Crystal & Symmetry & System & Method & Remark & Result & measured \\
\hline
CaBeSe2 & I-42d & - & LDA & - & ΔE$_{f}$ -1.28 eV atom⁻¹ & - \\
tetragonal NaAgIn$_{2}$S$_{4}$ & I$\bar{4}$ & - & GGA-PBEsol & - & volume per atom 25.1 Å^3/atom & - \\
orthorhombic TaWCN & Pmm2 & - & LDA & - & volume per atom 10.3 Å^3/atom & - \\
orthorhombic La$_{2}$NiZn & Amm2 & +3% (001) biaxial strain & PET-OMat-S (machine-learned potential) & - & volume per atom 26.0 Å^3/atom & - \\
cubic CuCoZnGa & F$\bar{4}$3m & - & HSE & - & ΔE$_{f}$ -0.19 eV atom⁻¹ & - \\
hexagonal Hf$_{2}$Sn & P6$_{3}$/mmc & - & GGA-PBEsol & - & volume per atom 20.8 Å^3/atom & - \\
rhombohedral Zn$_{5}$SSe$_{3}$Te & R3m & - & Stillinger-Weber (force field) & - & G$_{VRH}$ 33.18 GPa; Hill-averaged Young's modulus 87.54 GPa; C$_{11}$ 144.7 GPa; C$_{12}$ 66.92 GPa; C$_{13}$ 50.04 GPa; C$_{33}$ 113.0 GPa & - \\
hexagonal SrHgO$_{2}$ & P6$_{3}$/mmc & - & HSE & - & calculated lowest direct band-gap energy E$_{dir}$ 4.024 eV & - \\
cubic ScAlRh$_{2}$ & Fm$\bar{3}$m & - & SevenNet-l3i5 (machine-learned potential) & - & volume per atom 15.2 Å^3/atom & - \\
NaCdPO4 & I-4 & - & mBJ & doubtful & directionally averaged hole effective mass (harmonic mean) 6.512 m_0 & - \\
K2Cd2OSe2 & C2/m & - & r²SCAN & - & softest optical mode frequency at q = 0 (negative if unstable) 63.34 cm^-1 & - \\
6H-silicon carbide & - & +3% (11$\bar{2}$0) biaxial strain & rMGGAC & - & calculated energy gap 2.36 eV & unstrained SiC (6H, P63mc): band gap 3.0 eV (UV-Vis-NIR transmission) \\
LiHf2N3 & P-3m1 & - & GW (G₀W₀@PBE) & - & calculated lowest direct band-gap energy E$_{dir}$ 3.603 eV & - \\
trigonal Ni$_{2}$Cu$_{2}$Ge & P$\bar{3}$m1 & same cell size and shape as Ni$_{2}$Zn$_{2}$Ge & MS2 & - & calculated energy gap 0.00 eV & - \\
orthorhombic GeTiO$_{4}$ & Pmmm & same cell size and shape as GeSiO$_{4}$ & CAM-B3LYP & - & calculated energy gap 6.72 eV & - \\
CaRuPtSi2 & I-4m2 & - & GGA-PBEsol & without LO-TO splitting & ω$_{max}$(Γ) 440 cm^-1 & - \\